## Nb₅Al₃ (I4/mcm), (101) face, t_film = 4.5 Å
DFT-PBEsol results
DOS near EF (about ±0.2 eV): 0.760 states/eV per atom

## Sr3Sn2O7 (Cmcm)
BLYP results
calculated maximum gap around the Fermi energy: 2.617 eV
calculated energy separation between the highest filled and lowest empty states: 2.617 eV

## La4RhGa3 (Pmm2)
DFT-r2SCAN results
a-axis lattice constant: 4.302 Å
unit-cell parameter b: 4.540 Å
c-axis lattice parameter: 10.94 Å

## tetragonal iron disilicide, (001) face, t_film = 10.2 Å
DFT-HSE06 results
remark: doubtful: it includes the strain energy of another functional's geometry
surface energy per unit area: 2.49 J/m^2

## Rh₃Ga (Pmmn), (100) face, t_film = 4.4 Å
SOGGA results
remark: doubtful
DOS near EF (about ±0.2 eV): 1.189 states/eV per atom

## FePt₂Ni (I4̄m2), (100) face, t_film = 7.4 Å
DFT (LDA) results
workfunction: 5.36 eV

## Sr₃Sn₅ (Cmcm)
LAK results
DOS near EF (about ±0.4 eV): 0.374 states/eV per atom

## Y₂Fe₃Al (P6₃/mmc)
BEEF-vdW results
DOS near EF (about ±0.4 eV): 0.979 states/eV per atom
electron spin polarization in an energy window around EF: -33.26 %
largest single-site spin moment (m_max): 1.676 μB

## yttrium dialuminide (I4₁/amd)
DFT-r2SCAN results
calculated energy band gap: 0.00 eV
experimental value: YAl2 (Fd-3m): band gap = 0 eV (a metal, no gap)

## Y4Bi3 (I-43d), Sn substituting for Bi, 1 in 12
r²SCAN+rVV10+SOC results
remark: doubtful: it includes the strain energy of another functional's geometry
energy of substitution: -0.06 eV

## Ti2Ni, (101) film, about 14 Å thick ({310} on the underlying cubic axes), with Nb for the outermost Ti
DFT-PBEsol results
DOS near EF (about ±0.2 eV): 0.923 states/eV per atom

## Ca2Y3S6 (C2/m), neutral Xe interstitial, 33-atom cell
DFT-PBEsol results
DOS near EF (about ±0.4 eV): 0.218 states/eV per atom

## Ti3WAl2C2 (P3m1), Mo substituting for Ti (site 2 of 3), 1 in 12
DFT-HSE06 results
DOS near EF (about ±0.4 eV): 0.322 states/eV per atom

## AuAg₃ (I4/mmm), neutral silver vacancy (V_Ag) (site 1 of 2), supercell of 32 atoms, under gold-rich conditions
DFT-PBEsol results
energy of formation: 0.96 eV

## BiTeCl (P63mc), sheet, 1 layer
DFT-PBEsol results
CBM effective mass: 0.14 mₑ

## Nb₄GaTe₆Se₂ (Imm2), neutral tellurium-on-selenium antisite (Te_Se), supercell of 26 atoms
DFT-r2SCAN results
average outward movement of the atoms coordinating the defect site: 0.049 Å
greatest distance moved by any host atom: 0.163 Å

## Hg₆Zn₃TeS₅Se₃ (Cm), distant dopant pair
DFT-r2SCAN results
remark: doubtful: the reference from which the result counts may be unsound
pair binding energy (negative = bound): -0.167 eV

## MoBiO₄ (Pnc2), (010) face, t_film = 5.4 Å
r²SCAN+SOC results
DOS near EF (about ±0.2 eV): 0.206 states/eV per atom
largest single-site spin moment (m_max): 0.579 μB
largest single-atom μ_orb (magnitude): 0.026 μB

## CoAuSn6 (R-3), Ag substituting for Au, 1 in 4
SOGGA11 results
DOS near EF (about ±0.4 eV): 0.527 states/eV per atom

## Mg₃Al₂GeO₈ (Cm), neutral oxygen vacancy (V_O) (site 3 of 8), 28 atoms per supercell, pure elements as reference
DFT-r2SCAN results
energy of formation: 3.89 eV

## Ir₂CoZn (I4̄m2), (100) face, t_film = 7.4 Å
DFT-PBEsol results
remark: doubtful
calculated energy band gap: 0.00 eV

## MgAgF4 (P21/c), (001) surface, 8.1 Å film
DFT-HSE06 results
calculated energy band gap: 0.00 eV

## CuZnBi (F4̄3m), (110) face, t_film = 6.6 Å
DFT-HSE06 results
DOS near EF (about ±0.2 eV): 0.205 states/eV per atom

## TaSn₂ (P6₂22)
DFT-PBEsol results
ΔHf: 0.01 eV/atom

## Y₃C (Immm), zirconium-for-yttrium substitution (Zr_Y) (site 1 of 2), 1/27 substitution
r²SCAN+SOC results
DOS near EF (about ±0.4 eV): 1.007 states/eV per atom

## LaPtPdIn (R3m), Cd substituting for In, 1 in 8
DFT-r2SCAN results
energy of substitution: 0.42 eV

## In2Al2PAs3 (P-4m2)
DFT-PBEsol results
average volume per atom: 24.8 Å³/atom

## Y₂RuFe₃ (P6₃/mmc), (101̄0) face, t_film = 13.1 Å
HSEsol results
calculated energy band gap: 0.00 eV

## Sr3MgP (Pm-3m)
DFT-r2SCAN results
DOS near EF (about ±0.4 eV): 0.808 states/eV per atom

## Ca₂AsH (P4/nmm)
DFT-PBEsol results
average volume per atom: 19.3 Å³/atom

## Ca2Ir2Ga (Immm)
PET-OMAD-S (machine-learned potential) results
average volume per atom: 19.9 Å³/atom

## Mg₃AuZn₈ (Cm), neutral gold-on-zinc antisite (Au_Zn) (site 3 of 4), 36 atoms per supercell, pure elements as reference
PET-OMAD-S (machine-learned potential) results
energy of formation: -0.83 eV